AM05 run on ZnAl2O4 in I4/mmm finished: DOS within ~0.2 eV of EF = 0.094 states/eV per atom
PET-OMAD-S (machine-learned potential) run on cubic Sr6N2BiAs in Fm-3m, lattice fixed to that of Sr6N2BiSb (remark: without LO-TO splitting) finished: highest Γ-point phonon frequency = 417 cm-1
PET-OMAD-S (machine-learned potential) run on cubic YScAuGa in P-43m, +1.6% (001) biaxial strain finished: atomic volume = 21 Å^3/atom
r²SCAN run on BaSc2SnO6 in R32 finished: atomic volume = 13 Å^3/atom
r²SCAN run on B2 NiAl in Pm-3m finished: atomic volume = 12 Å^3/atom [experiment: volume 11.96 Å³/atom (diffraction)]
GGA-PBE run on RuRhCo2 in C2/m, +1% biaxial strain in the (100) plane finished: length of lattice vector a = 8.472 angstrom, unit-cell parameter b = 2.650 angstrom, lattice parameter c = 4.606 angstrom, volumetric mass density = 10.51 g cm⁻³, average nearest-neighbor distance = 2.575 angstrom, minimum first-shell distance around Rh = 2.597 angstrom
PBE+U run on tetragonal SrEr2NiO5 in P4/mbm finished: atomic volume = 13 Å^3/atom
mBJ run on monoclinic GaAl3N4 in Pm, Pm-type order, 42% pairs of dissimilar atoms finished: calculated band-gap energy = 4.5 eV [experiment: Al0.75Ga0.25N (alloy, wurtzite, P63mc): band gap 5.25 eV (film, 300 K, deep-UV photoluminescence)]
DFT-LDA run on Hf3TiCN3 in I4mm finished: DOS within ~0.2 eV of EF = 0.306 states/eV per atom
AM05 run on trigonal CdHgAsCl in P3m1 finished: E_f = -0.2 eV per atom
MACE-MPA-0 (machine-learned potential) run on LiMgPt4 in P-6, +1.2% biaxial strain in the (0001) plane finished: atomic volume = 15 Å^3/atom
HSE run on monoclinic Sn4Hg2Se3Te3 in P2/m, at 4 GPa finished: calculated band-gap energy = 0.0 eV